FePd4Ni4 (space group I4/mmm) by PET-OMat-S (machine-learned potential) => atomic volume 13 Å3/atom
Zr2SnS6 (space group P-3m1) by rev-vdW-DF2 => atomic volume 23 Å3/atom
Co4FeVS8 (space group R3m) by PET-OMat-S (machine-learned potential) => atomic volume 15 Å3/atom
Au5Cd (space group P-62m) by DFT (LDA) => atomic volume 17 Å3/atom
Ru$_3$Ge (space group Pm$\bar{3}$m) by HISS => atomic volume 14 Å3/atom
TaTiPt$_{10}$ (space group C2/m) by DFT-r2SCAN => atomic volume 15 Å3/atom
Re$_3$S$_2$Se$_2$Te$_2$ (space group P3m1) by rev-vdW-DF2 => atomic volume 21 Å3/atom
SbGa$_3$Se$_4$Te$_2$ (space group Cm), +0.8% strain applied along the [100] axis by DFT-r2SCAN => atomic volume 30 Å3/atom
carbon (C) (space group P4$_3$2$_1$2) by GFN1-xTB (tight binding) => atomic volume 5 Å3/atom; vs measured: C (Fd-3m): volume 5.67 Å³/atom (293 K, diffraction)
HfTaF6 (space group Fm-3m) by DFT-PBEsol (remark: doubtful: a missing or small moment may come from starting with too little spin, or none) => atomic volume 17 Å3/atom
MgVPO6 (space group Cm) by PET-OMat-S (machine-learned potential) => atomic volume 13 Å3/atom
Mn$_3$Co$_2$Ni$_7$ (space group Pmmm), -1.5% strain applied along the [100] axis by DFT-PBEsol => atomic volume 11 Å3/atom